Simulation summary

C15 GdRh2; r2SCAN+D4; volume 17.6 Å^3/atom
YSi2 (P6/mmm); RPBE; volume 19.7 Å^3/atom; vs observed: volume 17.71 Å³/atom (diffraction)
boron subphosphide (B6P) (R-3m, no. 166); rVV10; volume 8.8 Å^3/atom
niobium pentaiodide (NbI5) (P-1, no. 2); PBEsol; volume 37.2 Å^3/atom; vs observed: volume 37.95 Å³/atom (diffraction)
alpha-manganese(II) sulfide; SCAN; volume 17.1 Å^3/atom; vs observed: volume 17.82 Å³/atom (diffraction)
Ti2AlC MAX phase (P63/mmc); revPBE+D3; volume 13.2 Å^3/atom
fluorite-type AuGa2; r2SCAN+D4; volume 18.6 Å^3/atom; vs observed: volume 18.57 Å³/atom (diffraction)
rhombohedral cesium germanium trichloride (R3m, no. 160); optB88-vdW; volume 31.1 Å^3/atom
zinc manganite (ZnMn2O4) (I41/amd, no. 141); RPBE; volume 11.6 Å^3/atom; vs observed: volume 10.80 Å³/atom (diffraction)
rutile cobalt fluoride; r2SCAN0; volume 11.5 Å^3/atom; vs observed: volume 11.68 Å³/atom (293 K, diffraction)
CsCl-type rhodium aluminide; vdW-DF3-opt2; volume 13.3 Å^3/atom
MnP-type nickel monosilicide (Pnma, no. 62); PBEsol; volume 11.8 Å^3/atom; vs observed: volume 12.15 Å³/atom (diffraction)